PbP in I4mm
functional: r²SCAN, from the Fermi surface
mean plasma frequency: 6.83 eV

Hf1 Nb1 O6 Sr2 in P2$_{1}$/c
functional: r²SCAN+rVV10, from the Fermi surface
mean plasma frequency: 1.44 eV

C1 N1 Zr2 in P4/mmm
functional: r²SCAN, from the Fermi surface
mean plasma frequency: 6.16 eV

CdIn in R-3m
functional: r²SCAN+rVV10, from the Fermi surface
mean plasma frequency: 9.07 eV

NaSnS2 in R-3m
functional: r²SCAN+rVV10, from the Fermi surface
mean plasma frequency: 3.10 eV

Cu1 Si2 Y1 in Cmcm
functional: r²SCAN+rVV10, from the Fermi surface
mean plasma frequency: 3.72 eV

TaBeB in P-6m2
functional: r²SCAN, from the Fermi surface
mean plasma frequency: 1.71 eV

ordered YTe$_{0.75}$Se$_{0.25}$ in P-3m1
functional: r²SCAN+rVV10, from the Fermi surface
mean plasma frequency: 2.30 eV

Cs1 F6 In3 in Fm-3m
functional: r²SCAN+rVV10, from the Fermi surface
mean plasma frequency: 1.08 eV

Ti3AgN in Pm-3m
functional: r²SCAN, from the Fermi surface
mean plasma frequency: 2.49 eV

Ge1 Te4 Y1 in P4/nmm
functional: r²SCAN, from the Fermi surface
mean plasma frequency: 4.77 eV

Au6 Sn5 in C2/c
functional: r²SCAN, from the Fermi surface
mean plasma frequency: 4.57 eV

Al12 Be12 Li5 in I-43m
functional: r²SCAN, from the Fermi surface
mean plasma frequency: 3.75 eV

Mg1 O12 Ta7 in R3
functional: PBEsol, from the Fermi surface
mean plasma frequency: 0.86 eV

LiIrIn2 in Fm-3m
functional: r²SCAN+rVV10, from the Fermi surface
mean plasma frequency: 7.18 eV

NiAs-type ScTe
functional: r²SCAN+rVV10, from the Fermi surface
mean plasma frequency: 3.21 eV

C3 Ta1 V5 in C2/m
functional: r²SCAN, from the Fermi surface
mean plasma frequency: 3.55 eV

Ca1 Nb4 O8 in Cm
functional: r²SCAN, from the Fermi surface
mean plasma frequency: 1.65 eV

Os2 Pa1 in P6$_{3}$/mmc
functional: r²SCAN, from the Fermi surface
mean plasma frequency: 2.55 eV

ZrV2 in I41/amd
functional: r²SCAN, from the Fermi surface
mean plasma frequency: 1.36 eV

In2 Ni2 Ti1 in P-3m1
functional: r²SCAN, from the Fermi surface
mean plasma frequency: 2.33 eV

1T-MoS$_{2}$
functional: r²SCAN+rVV10, from the Fermi surface
mean plasma frequency: 3.31 eV

Ni3 Sc1 Zr5 in Fmmm
functional: r²SCAN, from the Fermi surface
mean plasma frequency: 2.27 eV

Cu4Zn5Al in P4/m
functional: r²SCAN, from the Fermi surface
mean plasma frequency: 8.13 eV

Zn3AsS2 in Imm2
functional: r²SCAN, from the Fermi surface
mean plasma frequency: 2.71 eV

Ca2 P6 Pt4 Sr3 Zn2 in P-3m1
functional: r²SCAN, from the Fermi surface
mean plasma frequency: 4.33 eV

S24 Tm19 in C2/m
functional: r²SCAN, from the Fermi surface
mean plasma frequency: 2.58 eV

Cu1 Te3 in Im-3m
functional: r²SCAN+rVV10, from the Fermi surface
mean plasma frequency: 6.81 eV

As2 Cu4 Mg1 in P4$_{2}$/mnm
functional: r²SCAN, from the Fermi surface
mean plasma frequency: 3.16 eV

Pd2 Si1 in P-62m
functional: PBEsol, from the Fermi surface
mean plasma frequency: 4.29 eV
expt.: plasma energy 2.8 eV (Drude fit to optical constants)

Au2 Cu1 Zn3 in P4/mmm
functional: r²SCAN, from the Fermi surface
mean plasma frequency: 8.34 eV

PrRu4P12 in Im-3
functional: r²SCAN, from the Fermi surface
mean plasma frequency: 1.57 eV